Computed values

We ran DFT (PBE) on Al2 C1 O1 Zr4 (space group P3̄m1) and found that its cell volume per atom is 16.9 Å³ per atom.

When Ca1 Sb2 Zn2 (space group P3̄m1) (under an applied pressure of 0.5 GPa) is calculated with PET-OMAD-S (machine-learned potential), the cell volume per atom is 24.4 Å³ per atom. When Ca1 Sb2 Zn2 (P-3m1) at ambient pressure is measured, the volume is 25.50 Å³/atom (diffraction).

We ran DFT (PBE) on ordered Hf₀.₅Ti₀.₅Si₂ (space group F222) and found that its cell volume per atom is 15.2 Å³ per atom.

When AlB2-type MoB₂ is calculated with DFT (PBE), the cell volume per atom is 8.8 Å³ per atom. When MoB2 (P6/mmm) is measured, the volume is 8.27 Å³/atom (diffraction).

When fcc Ti is calculated with DFT (PBE), the cell volume per atom is 17.3 Å³ per atom. Experimentally, Ti (P63/mmc) has a volume of 17.66 Å³/atom (diffraction).

We ran WC on wurtzite CdS (space group P6₃mc) and found that its cell volume per atom is 24.7 Å³ per atom. When it is measured, the volume is 25.12 Å³/atom (diffraction).

When Nb2RuC (space group P63/mmc) is calculated with DFT (PBE), the cell volume per atom is 13.9 Å³ per atom.

We ran DFT (PBE) on Be2 Cd1 Ge2 (space group P4/nmm) and found that its cell volume per atom is 15.9 Å³ per atom.

We ran MACE-MPA-0 (machine-learned potential) on Ag1 Au1 Cl3 Cs1 (space group Ama2) and found that its cell volume per atom is 35.9 Å³ per atom.

We ran DFT (PBEsol) on ilmenite-type MnGeO3 (space group R-3) and found that its cell volume per atom is 10.4 Å³ per atom. Experiment gives MnGeO3 (Pbca) a volume of 12.20 Å³/atom (diffraction).

We ran rev-vdW-DF2 on ordered In₀.₅Ga₀.₅Se (space group R3m) ([11̄00] axis strained uniaxially by +1.5%) and found that its cell volume per atom is 27.4 Å³ per atom.

We ran AM05 on Al1 As3 Ga3 P1 (space group Cm) and found that its cell volume per atom is 22.6 Å³ per atom.

When Ag1 Cd2 Sr1 (space group P4/mmm) is calculated with PET-OMat-S (machine-learned potential), the cell volume per atom is 26.1 Å³ per atom.

We ran DFT (PBEsol) on Ga2 La1 (space group P6/mmm) and found that its cell volume per atom is 23.1 Å³ per atom. When it is measured, the volume is 23.71 Å³/atom (diffraction).

We ran DFT (r2SCAN) on ordered Ge₀.₂₅Si₀.₇₅ (space group P2₁/m) (under an applied pressure of 1.5 GPa) and found that its cell volume per atom is 20.5 Å³ per atom.

We ran DFT (PBE) on Cd5 Pd5 Sr2 (space group P6̄m2) (+1.2% isotropic strain within the (0001) plane) and found that its cell volume per atom is 22.4 Å³ per atom.

When Al1 Eu3 Sb3 (space group Cmce) is calculated with PBE+U, the cell volume per atom is 33.9 Å³ per atom.

When W2Mo2GeSi7 (space group Pm) is calculated with DFT (PBEsol), the cell volume per atom is 13.6 Å³ per atom.

When cubic CsPbCl3 (space group Pm-3m) is calculated with DFT (PBEsol), the cell volume per atom is 35.4 Å³ per atom. Experimentally, it has a volume of 35.22 Å³/atom (diffraction).

When Bi1 Na1 Se2 (space group R3̄m) is calculated with PW91, the cell volume per atom is 27.9 Å³ per atom.

When CdMg2ZnS3Se (space group Cm) (-2.4% biaxial strain in the (001) plane) is calculated with DFT (PBEsol), the cell volume per atom is 22.6 Å³ per atom.

When Cd1 O4 Sn3 (space group Cm) is calculated with rev-vdW-DF2, the cell volume per atom is 16.5 Å³ per atom.

We ran DFT (PBE) on ordered Ni₂Ge₁.₅Si₁.₅ (space group P6̄m2) and found that its cell volume per atom is 14.1 Å³ per atom.

We ran rigid-ion Morse (force field) on α-Al2O3 (space group R-3c) (at 7.5 GPa) and found that its cell volume per atom is 8.1 Å³ per atom. Experimentally, Al2O3 (R-3c) at ambient pressure has a volume of 8.53 Å³/atom (diffraction).

We ran MACE-MPA-0 (machine-learned potential) on Ge1 Ni2 Pd2 Si1 (space group P6̄m2) and found that its cell volume per atom is 13.1 Å³ per atom.

We ran DFT (PBEsol) on Co2 Ni3 Tb1 (space group Cmmm) and found that its cell volume per atom is 12.9 Å³ per atom.

When C1 Ti1 (space group P6₃/mmc) (+1% isotropic strain within the (101̄0) plane) is calculated with PET-OMat-S (machine-learned potential), the cell volume per atom is 12.3 Å³ per atom. In experiments on unstrained C1 Ti1 (Fm-3m), the volume is 10.13 Å³/atom (diffraction).

We ran DFT (PBE) on beta-Lu₂Si₂O₇ and found that its cell volume per atom is 12.7 Å³ per atom. Experiment gives Lu2Si2O7 (C2/m) a volume of 12.51 Å³/atom (293 K, diffraction).

When C1 Si1 (space group Pmm2) (+1.5% isotropic strain within the (100) plane) is calculated with GFN1-xTB (tight binding), the cell volume per atom is 11.5 Å³ per atom. Experiment gives unstrained C1 Si1 (R3m) a volume of 10.36 Å³/atom (diffraction).

When Na (space group Im3̄m) is calculated with DFT (PBEsol), the cell volume per atom is 36.3 Å³ per atom. Experiment gives it a volume of 37.98 Å³/atom (78 K, diffraction).

We ran PET-OMat-S (machine-learned potential) on Al5PAs4 (space group R3m) (+0.5% biaxial strain in the (0001) plane) and found that its cell volume per atom is 23.2 Å³ per atom.

We ran DFT (PBEsol) on K1 La1 O6 Ti1 Zr1 (space group P2/m) and found that its cell volume per atom is 12.9 Å³ per atom.